Crystal & Symmetry & System & Functional & Remark & Cell volume per atom [Å^3/atom] & lab value \\
\hline
In₇P₅As₂ & I4̄m2 & biaxial ε_∥ = +3%, (100) plane & GGA-PBEsol & - & 27.3 & - \\
C₁₈H₁₂N₂O₂ & C2 & pressurized to 4 GPa & PET-OMat-S+D3(BJ) (machine-learned potential) & - & 8.2 & - \\
Ga₅N₂P₂As & Imm2 & under uniaxial strain of +2% in the [010] direction & r²SCAN & - & 16.8 & - \\
WNi₇ & P6̄m2 & under uniaxial strain of -3% in the [11̄00] direction & SOGGA11 & - & 12.0 & - \\
Zn₃SnHg₂S₆ & P1 & under uniaxial strain of -3.6% in the [100] direction & r²SCAN & - & 23.3 & - \\
Au₂Ag₃ & P2/m & - & SevenNet-l3i5 (machine-learned potential) & - & 18.1 & - \\
CBr₂Se₄ & Pna2₁ & under uniaxial strain of -0.75% in the [010] direction & rVV10 & doubtful: it relaxed to a cell whose proportions differ from the given one's by over 8% & 26.9 & unstrained CBr2Se4 (Pna21): volume = 26.82 Å³/atom (diffraction) \\
Mn₅S₆ & P3̄1c & - & OFR2 & not the ground state; doubtful & 14.5 & - \\
La6CoSn2 & P-62m & -1.5% biaxial strain in the (0001) plane & HSE & - & 30.5 & - \\
Cu5Au2Al & I4/mmm & - & GGA-PBEsol & - & 13.1 & - \\
BAl₄N₂P₃ & I4̄m2 & - & r²SCAN & - & 14.2 & - \\
Zn₂SnAs₃ & Cm & Cm-ordered & r²SCAN & - & 24.1 & - \\